Computed values

Q: What does GGA-PBE give for a two-dimensional (2D) nanosheet of HfSeO (under an in-plane biaxial strain of +1%)?
A: The frequency of the lowest Γ-point optical mode (negative values denote imaginary frequencies) is 122.6 1/cm.

Q: What does GGA-PBEsol give for Au2Bi2SnSb in Pmm2?
A: The atomic volume is 27 Å³/atom.

Q: What does GW (G0W0@PBE) give for α-caesium lead iodide in Pm-3m (at a pressure of 2 GPa)?
A: The theoretical direct gap E_g,dir is 1.467 eV.

Task: estimate the PET-OMat-S (machine-learned potential) result for Ga2AlAs3 in P3m1 (on the lattice of In2AlAs3).
Answer: bulk modulus B_0 28 GPa

Task: estimate the GGA-PBE result for a two-dimensional (2D) nanosheet of CoCl2 (cobalt dichloride) (uniaxial strain of +0.5% in the sheet plane, transverse to the shortest primitive vector).
Answer: theoretical E_gap 0.4 eV

Q: What does PBE+D3(BJ) give for zinc-blende InSb in F-43m (-1% uniaxial strain along [001]) (remark: without LO-TO splitting)?
A: The highest optical phonon frequency at Γ is 174 1/cm.
In experiments on unstrained InSb (zinc blende, F-43m), the highest zone-centre phonon is 180 cm⁻¹ (Raman spectroscopy).

Q: What does GGA-PBEsol give for Sr2HfTiO6 in I4/m (-1% biaxial strain in the (001) plane)?
A: The out-of-plane strain normal to (001) is 0.630 %.

Task: estimate the GGA-PBE result for Y2MnIrPb2 in P-4m2.
Answer: density of states at the Fermi energy 0.861 states/eV per atom, spin polarization P close to the Fermi level 48.50 % and largest on-site spin moment 3.579 Bohr magnetons

Q: What does DFT-LDA give for a two-dimensional (2D) nanosheet of PbCl2 (lead dichloride)?
A: The electron affinity χ is 4.5 eV.

Task: estimate the vdW-DF-cx result for TaTi3Si3Ge in Pm.
Answer: formation energy -0.5 eV per atom

Task: estimate the PET-OMat-S (machine-learned potential) result for BeGeP2 in I-42d (-3% uniaxial strain along [001]).
Answer: atomic volume 17 Å³/atom

Q: What does GGA-PBE give for ZrTi3Si4 in Pm (-3% biaxial strain in the (001) plane)?
A: The theoretical E_gap is 0.0 eV.